Calculated properties

Cd3ZnBe2S6 [P1] by SevenNet-0+D3(BJ) (machine-learned potential) -> lowest optical phonon at the zone centre (negative if imaginary) 51.90 cm⁻¹
GeBi3SbTe7 [P3m1], -3% biaxial strain in the (0001) plane by rev-vdW-DF2 -> volume 32.0 Å³/atom
NbScSi2 [Amm2] by PET-OMat-S (machine-learned potential) -> lowest optical phonon at the zone centre (negative if imaginary) 90.66 cm⁻¹
BaHfN2 [R3m], +1.2% biaxial strain in the (0001) plane by PBEsol -> static permittivity 12.6
RuTaBa2O6 [P4/mmm] by MACE-MPA-0 (machine-learned potential) -> energy of formation -2.55 eV/atom
ZrTiO4 [Pmn21], +6.75% shear strain between [100] and [010] by PBEsol -> calculated smallest direct gap 3.371 eV; vs expt.: unstrained ZrTiO4 (alloy, Pbcn): band gap = 3.65 eV (diffuse reflectance at room temperature)
PtHfS4 [P2/m], +3% (100) biaxial strain by rVV10 -> volume 21.7 Å³/atom
NbHf3N4 [R-3m], -3% (0001) biaxial strain by PET-OMAD-S (machine-learned potential) -> volume 10.8 Å³/atom
GaAl5P6 [P31m] by PET-MAD-S 1.6 (machine-learned potential) -> volume 20.5 Å³/atom
AlB3N4 [P-6m2] by HSE06 -> calculated smallest direct gap 3.849 eV
Al2SbAs [P-4m2] by SCAN -> calculated band gap 1.02 eV
Al4GaAs5 [I-4], with the lattice vectors of GaAl4P5 by PBE -> calculated band gap 1.28 eV
Al3PAs2 [Cc] by PET-MAD-S 1.6+D3(BJ) (machine-learned potential) -> energy of formation -0.63 eV/atom
CdNa2Ge [F-43m] by PBE+SOC -> calculated band gap 0.00 eV
AuNa2 [I4/mcm] by PBE (remark: doubtful) -> density of states within about 0.2 eV of the Fermi level 0.325 states/eV per atom
Ga2In3Sb5 [R3m], -1.5% (0001) biaxial strain by LDA -> energy relative to the unstrained cell 4.595 meV/atom, mean in-plane stress, positive in tension -1.612 GPa
Sn2CGe [Pmm2] by rev-vdW-DF2 (remark: doubtful: it relaxed to a cell whose proportions differ from the given one's by over 8%) -> density of states within about 0.2 eV of the Fermi level 0.322 states/eV per atom, mean Fermi velocity 7.035 10⁵ m/s
ReMo3Eu2 [P6_3/mmc] by PBE+U -> volume 20.3 Å³/atom
zinc blende CuCl by r2SCAN -> calculated smallest direct gap 0.953 eV; vs expt.: band gap = 3.43 eV (zincblende, 4.2 K, direct)
ScTaCl8 [P2] by PBE (remark: doubtful: it includes the strain energy of another functional's geometry) -> energy of formation -1.70 eV/atom
SnHgPb4S6 [P-3m1] by SevenNet-l3i5 (machine-learned potential) -> volume 25.8 Å³/atom
ZnSrO2 [Pnma] by r2SCAN -> hole mass (harmonic mean over directions) 1.664 m_e
In2Pb3O6 [I4/mmm] by PBE (remark: doubtful: it includes the strain energy of another functional's geometry) -> energy of formation -1.12 eV/atom
FeNbSe4 [P-6m2] by rev-vdW-DF2 -> density of states within about 0.2 eV of the Fermi level 0.726 states/eV per atom, spin polarisation near the Fermi level -15.54 %, largest spin moment on one atom 1.577 μB